{"formula": "SrHOCl", "sg": "P63mc", "xc": "r²SCAN", "length of lattice vector a [Å]": 4.153, "c-axis length [Å]": 9.941, "mass per unit volume [g/cm³]": 3.133, "mean distance to the closest neighbouring atom [Å]": 1.809}
{"formula": "TiGe2O6", "sg": "P-31m", "xc": "LDA", "volume per atom [Å³ per atom]": 9.5}
{"formula": "CoAu2CuSn2", "sg": "Immm", "case": "-0.75% uniaxial strain parallel to [100]", "xc": "PBEsol", "remark": "not the ground state", "volume per atom [Å³ per atom]": 17.2}
{"formula": "CeRuAsO", "sg": "P4/nmm", "xc": "PBEsol", "remark": "without LO-TO splitting", "ω_max(Γ) [cm⁻¹]": 391}
{"formula": "Ba2CuO3", "sg": "Immm", "case": "+1% uniaxial strain parallel to [001]", "xc": "PBEsol", "N(E) within ~0.2 eV of E_F [states/eV per atom]": 0.117, "strain energy E_s [meV per atom]": 0.651, "longitudinal stress in uniaxial tension (+) or compression (−) [GPa]": 1.239}
{"formula": "tungsten diphosphide", "sg": "Cmc21", "case": "(001) plane strained biaxially by +2%", "experiment": "unstrained WP2 (Cmc21): band gap 0 eV (a metal, no gap)", "xc": "HISS", "calculated band gap [eV]": 0.00}
{"formula": "CuNbO3", "sg": "C2/m", "case": "+2% biaxial strain in the (001) plane, other dimensions held", "xc": "HSE06", "minimum optical phonon frequency ω_min at the Γ point (imaginary modes negative) [cm⁻¹]": 38.75}
{"formula": "omega-phase niobium", "case": "+3% uniaxial strain parallel to [1-100]", "experiment": "unstrained Nb (Im-3m): volume 18.07 Å³/atom (diffraction)", "xc": "HSE06", "volume per atom [Å³ per atom]": 18.5}
{"formula": "BaCaIrAgN", "sg": "Imma", "xc": "PBEsol", "minimum optical phonon frequency ω_min at the Γ point (imaginary modes negative) [cm⁻¹]": 12.07}
{"formula": "BeHgS2", "sg": "Pmc21", "xc": "r²SCAN", "mass per unit volume [g/cm³]": 5.859, "mean distance to the closest neighbouring atom [Å]": 2.224, "length of lattice vector a [Å]": 3.684, "length of lattice vector b [Å]": 6.711, "c-axis length [Å]": 6.276, "avg. NN distance at the Be site (4 neighbors) [Å]": 2.140}
{"formula": "Cs2NaInBr4", "sg": "P2/m", "xc": "SevenNet-l3i5 (machine-learned potential)", "remark": "without LO-TO splitting", "ω_max(Γ) [cm⁻¹]": 98}
{"formula": "IrPtSi", "sg": "F-43m", "xc": "vdW-DF3-opt2", "remark": "without LO-TO splitting", "ω_max(Γ) [cm⁻¹]": 357}
{"formula": "magnesium aluminate spinel", "xc": "DSH", "calculated band gap [eV]": 9.03}
{"formula": "Cs4H4TeS3", "sg": "Cm", "case": "in the Rb4H4TeS3 lattice", "xc": "HSE06", "mean distance to the closest neighbouring atom [Å]": 2.014, "mean first-shell distance ⟨R⟩ for the Cs site [Å]": 3.258}
{"formula": "Hf4Au4In3Ga", "sg": "P-43m", "xc": "LDA", "remark": "doubtful: it includes the strain energy of another functional's geometry", "enthalpy of formation [eV atom⁻¹]": -0.50}
{"formula": "TiZn2Ga", "sg": "P4/mmm", "xc": "r²SCAN", "mass per unit volume [g/cm³]": 7.038, "mean distance to the closest neighbouring atom [Å]": 2.713, "length of lattice vector a [Å]": 3.837, "c-axis length [Å]": 3.979, "avg. NN distance at the Ti site (12 neighbors) [Å]": 2.747}